## Hg7Se6Te (R3m)
MACE-MPA-0 (machine-learned potential) results
cell volume per atom: 32.0 Å3/atom

## InGaAl2Sb4 (Amm2)
TASK results
m_h* (harmonic average over directions): 0.160 m₀

## ordered Mg₀.₅Cd₀.₅O (No. 160)
MVS results
remark: doubtful
m_h* (harmonic average over directions): 0.898 m₀

## Ag2CdThTe4 (P2/m)
DFT (LDA) results
remark: doubtful: the gap is so narrow that the bands may be crossed or inverted
theoretical band gap: 0.05 eV

## CsGaS₂-mC16
DFT-PBEsol results
cell volume per atom: 30.2 Å3/atom
lab value: volume = 30.83 Å³/atom (diffraction)

## tausonite (SrTiO₃)
AFQMC results
bulk elastic modulus: 192 GPa
lab value: bulk modulus = 173.3 GPa (cubic perovskite)

## Pb6SSe5 (C2/m)
SCAN+rVV10 results
remark: doubtful
m_h* (harmonic average over directions): 0.119 m₀

## ZrTi₂AgN (No. 123), under uniaxial strain of -1% in the [110] direction
PET-OMAD-S (machine-learned potential) results
energy difference ΔE with respect to the unstrained lattice: 1.099 meV per atom
σ_uniaxial (tensile > 0): -2.305 GPa

## half-Heusler YNiSb
PET-OMat-S (machine-learned potential) results
ΔE_f: -0.90 eV atom⁻¹

## Rb₂YGaBr₆ (No. 148)
hybrid DFT (HSE06) results
remark: doubtful
m_h* (harmonic average over directions): 0.868 m₀

## ordered BCl₁.₅I₁.₅ (No. 6)
rVV10 results
bulk elastic modulus: 9 GPa

## Ir₆Zn₃ZrAl₂ (No. 71)
PET-OMat-S (machine-learned potential) results
ΔE_f: -0.62 eV atom⁻¹

## RbTaF₆ (No. 225), under uniaxial strain of +2% in the [001] direction
SG4 results
cell volume per atom: 27.1 Å3/atom

## ordered GeS₀.₂Se₀.₂Te₀.₆ (No. 8), biaxially strained by -2% in the (001) plane
hybrid DFT (HSE06) results
theoretical band gap: 0.68 eV

## CdAl₂SeTe₃ (No. 1)
SG4 results
ΔE_f: -0.43 eV atom⁻¹

## VCuAl2 (P4/mmm), on the lattice of VPtAl2
DFT-PBEsol results
room-temperature resistivity: 11.5 uOhm cm

## LiScSTe (No. 9)
DFT-PBEsol results
VRH shear modulus G: 7.04 GPa
Young's modulus (Voigt–Reuss–Hill average): 19.63 GPa
ν_VRH: 0.393
longitudinal sound velocity v_l (polycrystalline): 3.504 km s⁻¹
polycrystalline transverse sound velocity: 1.470 km s⁻¹

## ordered Cd₀.₄Mg₀.₆S₀.₄Te₀.₆ (No. 160)
hybrid DFT (HSE06) results
theoretical band gap: 1.49 eV

## AlNiCu₂ (No. 25)
DFT (r2SCAN) results
room-temperature resistivity: 5.7 uOhm cm

## CuVN2 (R-3m)
DFT-PBEsol results
DOS within ~0.2 eV of E_F: 0.446 states/eV per atom
mean carrier speed at the Fermi energy: 2.325 10⁵ m/s
Drude plasma energy ħω_p averaged over directions: 2.640 eV
bare in-plane plasma frequency ω_p,ab: 2.519 eV
c-axis Drude plasma frequency: 2.868 eV
direction-averaged resistivity scaling figure of merit (ρ_0λ): 18.91 10⁻¹⁶ Ω m²

## 2H-WS₂, [0001], [11̄00] shear strain component = +2.25%
GFN1-xTB (tight binding) results
remark: doubtful: it relaxed to a cell whose proportions differ from the given one's by over 8%; without LO-TO splitting
ω_max(Γ): 450 cm⁻¹
lab value: unstrained WS2 (P63/mmc): highest zone-centre phonon = 438.3 cm⁻¹ (powder, 300 K, infrared reflectance)

## fct FePt
MACE-MPA-0 (machine-learned potential) results
remark: without LO-TO splitting
ω_max(Γ): 198 cm⁻¹

## ScAuGe (No. 216), under uniaxial strain of +0.8% in the [111] direction
GW (G0W0@HSE06) results
theoretical direct band gap: 1.142 eV

## RuB (No. 194)
hybrid DFT (HSE06) results
ΔE_f: -0.24 eV atom⁻¹